Calculated properties

At the HSE06 hybrid DFT level, SiGe [P63mc] (remark: without LO-TO splitting) shows a highest Γ-point phonon frequency of 421 1/cm. Measurements on Si0.5Ge0.5 (diamond-type random alloy, Fd-3m) find a highest zone-centre phonon of 490 cm⁻¹ (film, 300 K, Raman scattering).
At the DFT (PBEsol) level, O6 Sb1 Sc1 Sr2 [No. 87] (+1.6% biaxial strain parallel to (110)) (remark: without LO-TO splitting) shows a highest Γ-point phonon frequency of 743 1/cm.